First-principles data

| formula | space group | case | functional | remark | result | lab value |
|---|---|---|---|---|---|---|
| Cu2HfVO4 | #123 | on the lattice of Li2HfVO4 | DFT-PBEsol | - | magnetic moment 0.3 μB/atom | - |
| 3R-tungsten disulfide | - | - | PBEsol+D3(BJ) | - | hole mass (harmonic mean over directions) 0.535 m_e | WS2 (single-layer 2H, P63/mmc): hole mass 0.45 m_e (monolayer, doped, 85 K, ARPES) |
| SiGe | P3m1 | - | DFT-PBE | - | lowest optical phonon at the zone centre (negative if imaginary) 55.55 cm⁻¹ | - |
| Sr3Ni2O5 | #71 | -1.2% biaxial strain in the (100) plane | PBE+U | doubtful | density of states within about 0.2 eV of the Fermi level 0.228 states/eV per atom; spin polarisation near the Fermi level 12.02 % | - |
| Ru2IrNiSi8 | #10 | -1% biaxial strain in the (001) plane | DFT-PBEsol | - | calculated band gap 0.0 eV | - |
| CaHfCd2Sn4 | #123 | - | rev-vdW-DF2 | - | lowest optical phonon at the zone centre (negative if imaginary) 59.43 cm⁻¹ | - |
| W2S3Te | #44 | - | PBE+D3(BJ) | - | longest distance from S to its first shell of neighbours 2.425 Å | - |
| ScAlN2 | #123 | -2% uniaxial strain along [100] | DFT-PBEsol | - | energy relative to the unstrained cell 6.082 meV/atom; uniaxial stress, positive in tension -9.493 GPa | - |
| vanadium disulfide (VS2) | #164 | on the lattice of SnS2 | HSEsol | - | largest spin moment on one atom 1.169 μB | - |
| ZrTi3O8 | P2 | at 15 GPa | DFT-r2SCAN | - | volume 10 Å³/atom | - |
| Hf2V3Ru | #194 | - | DFT-PBE | - | magnetic moment 0.0 μB/atom | - |
| PdNiSi | #216 | - | DFT-PBE | - | formation energy -0.2 eV/atom | - |
| ZrTiCo2Bi2 | P-4m2 | on the lattice of ZrTiCo2Sb2 | BLYP | - | calculated band gap 0.9 eV | - |
| α-cadmium indium selenide | - | +0.5% biaxial strain in the (001) plane | DFT-PBEsol | - | volume 28 Å³/atom | - |
| rocksalt lutetium nitride | - | - | DFT (LDA) | - | volume 13 Å³/atom | volume 13.53 Å³/atom (diffraction) |
| buetschliite (K2CaC2O6) | - | +4.5% uniaxial strain along [1-100], other dimensions held | GLLB-SC | doubtful | hole mass (harmonic mean over directions) 3.075 m_e | - |